Simulation summary

| compound | space group | experimental value | method | remark | result |
|---|---|---|---|---|---|
| Li18Si5Ge3 | P3m1 | - | PET-OMat-S (machine-learned potential) | - | VRH shear modulus G 28.08 GPa; VRH Young's modulus 67.36 GPa; highest zone-center phonon frequency of the computed cell 447.6 cm⁻¹; formation energy referenced to the P63/mmc phases of Li<sub>9</sub>Ge<sub>4</sub> and Li<sub>9</sub>Si<sub>4</sub> 1.733 meV/atom; Hill-averaged Poisson ratio 0.200; polycrystalline longitudinal sound velocity 6.059 km s⁻¹ |
| NiFeLi<sub>2</sub>O<sub>4</sub> | No. 119 | - | PET-OMat-S (machine-learned potential) | - | VRH shear modulus G 71.28 GPa; VRH Young's modulus 177.8 GPa; C<sub>11</sub> 221.4 GPa; C<sub>12</sub> 80.20 GPa; C<sub>13</sub> 87.23 GPa; C<sub>33</sub> 133.4 GPa |
| PdNi2 | P-3m1 | - | SevenNet-l3i5 (machine-learned potential) | - | VRH shear modulus G 64.22 GPa; VRH Young's modulus 171.5 GPa; C<sub>11</sub> 275.7 GPa; C<sub>12</sub> 124.5 GPa; C<sub>13</sub> 109.8 GPa; C<sub>33</sub> 328.7 GPa |
| In<sub>3</sub>AgCu<sub>2</sub>Ni<sub>6</sub> | No. 187 | - | PET-OMat-S (machine-learned potential) | - | VRH shear modulus G 40.54 GPa; VRH Young's modulus 108.5 GPa; C<sub>11</sub> 172.9 GPa; C<sub>12</sub> 97.40 GPa; C<sub>13</sub> 63.44 GPa; C<sub>33</sub> 210.4 GPa |
| ZnMg<sub>3</sub>Se<sub>4</sub> | No. 215 | - | PET-MAD-S 1.6 (machine-learned potential) | - | VRH shear modulus G 19.99 GPa; VRH Young's modulus 53.03 GPa; highest zone-center phonon frequency of the computed cell 310.9 cm⁻¹; formation energy referenced to the F-43m phases of ZnSe and MgSe 11.21 meV/atom; Hill-averaged Poisson ratio 0.327; polycrystalline longitudinal sound velocity 4.573 km s⁻¹ |
| CsRbCu2O4 | Amm2 | - | DFT-PBEsol | - | VRH shear modulus G 13.13 GPa; VRH Young's modulus 34.96 GPa; Hill-averaged Poisson ratio 0.332; polycrystalline longitudinal sound velocity 3.546 km s⁻¹; polycrystalline shear wave velocity 1.780 km s⁻¹; θ<sub>D</sub>^el 217.1 K |
| YLaO<sub>2</sub>I<sub>2</sub> | No. 74 | - | SevenNet-l3i5+D3(BJ) (machine-learned potential) | - | VRH shear modulus G 18.36 GPa; VRH Young's modulus 45.89 GPa; highest zone-center phonon frequency of the computed cell 535.4 cm⁻¹; formation energy referenced to the P4/nmm phases of LaOI and YOI 12.05 meV/atom; Hill-averaged Poisson ratio 0.250 |
| WP<sub>2</sub> | No. 187 | WP2 (orthorhombic Cmc2_1, Cmc21): Debye temperature 564 K (single crystal, calorimetric, heat capacity) | DFT-PBE | - | VRH shear modulus G 82.12 GPa; VRH Young's modulus 208.0 GPa; Hill-averaged Poisson ratio 0.266; polycrystalline longitudinal sound velocity 5.625 km s⁻¹; polycrystalline shear wave velocity 3.174 km s⁻¹; θ<sub>D</sub>^el 411.3 K |
| Pd<sub>2</sub>NiCoGe<sub>2</sub>Si<sub>2</sub> | No. 6 | - | SevenNet-0 (machine-learned potential) | - | VRH shear modulus G 28.57 GPa; VRH Young's modulus 80.04 GPa; highest zone-center phonon frequency of the computed cell 356.4 cm⁻¹; formation energy referenced to the Pm phases of CoNi<sub>3</sub>Ge<sub>2</sub>Si<sub>2</sub> and CoPd<sub>3</sub>Ge<sub>2</sub>Si<sub>2</sub> 49.71 meV/atom |
| Cd<sub>2</sub>STe | No. 31 | - | DFT (LDA) | - | VRH shear modulus G 16.77 GPa; VRH Young's modulus 45.50 GPa; Hill-averaged Poisson ratio 0.357; polycrystalline longitudinal sound velocity 3.674 km s⁻¹; polycrystalline shear wave velocity 1.732 km s⁻¹; θ<sub>D</sub>^el 189.9 K |
| HfSiC<sub>2</sub> | No. 160 | - | PET-MAD-S 1.6 (machine-learned potential) | - | VRH shear modulus G 62.60 GPa; VRH Young's modulus 165.9 GPa; C<sub>11</sub> 277.7 GPa; C<sub>12</sub> 84.11 GPa; C<sub>13</sub> 92.21 GPa; C<sub>33</sub> 334.8 GPa |
| Zn<sub>2</sub>MgBe<sub>2</sub>O<sub>5</sub> | No. 8 | - | MACE-MPA-0+D3(BJ) (machine-learned potential) | - | VRH shear modulus G 62.31 GPa; VRH Young's modulus 163.4 GPa; highest zone-center phonon frequency of the computed cell 821.5 cm⁻¹; formation energy referenced to the Imm2 phases of Be<sub>2</sub>Zn<sub>3</sub>O<sub>5</sub> and Be<sub>2</sub>Mg<sub>3</sub>O<sub>5</sub> -3.894 meV/atom; Hill-averaged Poisson ratio 0.311; polycrystalline longitudinal sound velocity 7.235 km s⁻¹ |
| Al<sub>2</sub>PAs | No. 8 | - | PET-OMat-S (machine-learned potential) | - | VRH shear modulus G 42.69 GPa; VRH Young's modulus 107.4 GPa; highest zone-center phonon frequency of the computed cell 424.4 cm⁻¹; Hill-averaged Poisson ratio 0.258; Vickers hardness H<sub>V</sub> from an empirical formula 6.445 GPa; polycrystalline longitudinal sound velocity 6.609 km s⁻¹ |
| Nb<sub>2</sub>NaKO<sub>6</sub> | No. 146 | K0.5Na0.5NbO3 (alloy, Amm2): Young's modulus 102 GPa (298 K, poled ceramic, constant field); Nb2NaKO6 (alloy, Amm2): shear modulus 47.2 GPa (resonant ultrasound spectroscopy) | SevenNet-l3i5 (machine-learned potential) | - | VRH shear modulus G 22.28 GPa; VRH Young's modulus 62.58 GPa; highest zone-center phonon frequency of the computed cell 883.2 cm⁻¹; formation energy referenced to the R3c phases of NaNbO<sub>3</sub> and KNbO<sub>3</sub> 11.02 meV/atom; Hill-averaged Poisson ratio 0.404; polycrystalline longitudinal sound velocity 5.699 km s⁻¹ |
| Zn<sub>3</sub>HgCdS<sub>5</sub> | No. 160 | - | PET-OMat-S (machine-learned potential) | - | VRH shear modulus G 24.66 GPa; VRH Young's modulus 65.02 GPa; C<sub>11</sub> 89.98 GPa; C<sub>12</sub> 43.76 GPa; C<sub>13</sub> 39.06 GPa; C<sub>33</sub> 114.8 GPa |
| Si<sub>5</sub>C<sub>3</sub> | No. 215 | - | DFT-PBEsol | doubtful | VRH shear modulus G 124.0 GPa; VRH Young's modulus 297.6 GPa; mixing energy relative to Si and C in the Fd-3m structure 156.0 meV/atom; Hill-averaged Poisson ratio 0.200; Vickers hardness H<sub>V</sub> from an empirical formula 18.73 GPa; polycrystalline longitudinal sound velocity 10.62 km s⁻¹ |